Task: estimate the r²SCAN+rVV10 result for CaV2O6 (C2/m).
Answer: calculated density 3.27 g/cc and energy of cohesion 6.08 eV atom⁻¹

Task: estimate the constrained RPA (on PBEsol's bands without spin) result for NaMnCl3 (R-3) (bands: pbesol).
Answer: Hubbard parameter U of the frontier d bands in the constrained random-phase approximation 4.6 eV, Hund's exchange JH of the frontier d bands from constrained RPA 0.50 eV, U/W for the frontier d manifold in the constrained random-phase approximation 4.59 and ion-to-ion electron-transfer cost over the orbitals' spread due to hopping 15.32

Experimentally, FeAl (B2, Pm-3m) has a formation enthalpy of -50 kJ/mol, or -0.26 eV/atom.
Task: estimate the r2SCAN result for FeAl (P4/mmm).
Answer: heat of formation -0.20 eV atom⁻¹

Q: What does rev-vdW-DF2 give for Hf2SeS3 (P-3m1)?
A: The calculated energy band gap is 0.62 eV.

Task: estimate the PBEsol with spin-orbit coupling in second variation result for TaWFeB2 (Cmmm).
Answer: orbital magnetic moment of the most magnetic atom (PBEsol) 0.144 μB

In the lab, YbAgSb (Pnma) shows a volume of 24.57 Å³/atom (diffraction).
Q: What does r2SCAN give for YbAgSb (P63mc)?
A: The volume per atom is 24.4 Å3/atom.

Task: estimate the r2SCAN result for Mn2CrHf2N5 (C2/m).
Answer: calculated density 9.04 g/cc, energy relative to competing phases 32 meV atom⁻¹ and energy of cohesion 5.87 eV atom⁻¹

Q: What does r²SCAN+rVV10 give for Ag3TaTe4 (P-43m)?
A: The calculated density is 6.57 g/cc, the energy relative to competing phases is 0 meV atom⁻¹ and the energy of cohesion is 3.70 eV atom⁻¹.